| Formula | Space group | expt. | Functional | Remark | Result |
|---|---|---|---|---|---|
| CaTi2O4-type Cr2MgO4 | - | Cr2MgO4 (I41/amd): ordered moment = 2.08 μB (for Cr, neutron diffraction) | GGA-PBE | - | spin moment of Cr 2.27 μB |
| tetragonal B2CNi2Y | I4/mmm | - | HSEsol | - | formation energy -0.54 eV per atom |
| monoclinic B2Bi4O9 | P21/c | - | r2SCAN+D3 | - | formation energy -1.80 eV per atom |
| orthorhombic CsCuS3Zr | Cmcm | - | GGA-PBEsol | - | volume 23.0 Å³ per atom |
| PbCl2-type S2Th | - | volume = 22.25 Å³/atom (diffraction) | revPBE | - | volume 23.0 Å³ per atom |
| orthorhombic CuRbSe3Zr | Cmcm | - | B3LYP | - | formation energy -1.32 eV per atom |
| trigonal FeMo2O8Rb | P-3m1 | - | r2SCAN+D4 | without LO-TO splitting | highest zone-center phonon 978 cm⁻¹ |
| rhodochrosite (CMnO3) | - | bulk modulus = 108 GPa (compression equation of state) | PBE+D3, Reuss's bound, as under hydrostatic pressure | D3 may have made this false | bulk modulus 100 GPa |
| 1T-S2Zr | - | formation enthalpy = -577.4 kJ/mol, or -1.995 eV/atom (hexagonal, 298 K) | vdW-DF-cx | - | formation energy -1.62 eV per atom |
| chalcopyrite CuFeS2 | - | - | r2SCAN+D3 | D3 may have made this false; with PBEsol+U's ε∞ | highest phonon at Γ with LO-TO splitting 393 cm⁻¹ |
| alpha-AlC2Ti3 | - | - | vdW-DF2 | - | formation energy -0.72 eV per atom |
| C14 Cr2Ti | - | - | MS2 | - | formation energy 0.06 eV per atom |
| V4O7 | P-1 | volume = 9.82 Å³/atom (diffraction) | optB86b-vdW | - | volume 10.0 Å³ per atom |
| γ-InSe | - | - | PBE0 | - | volume 32.3 Å³ per atom |
| orthorhombic EuMnO3 | Pnma | - | GGA-PBEsol | - | formation energy -2.50 eV per atom |
| TmNi2B2C | I4/mmm | - | revPBE | - | formation energy -0.50 eV per atom |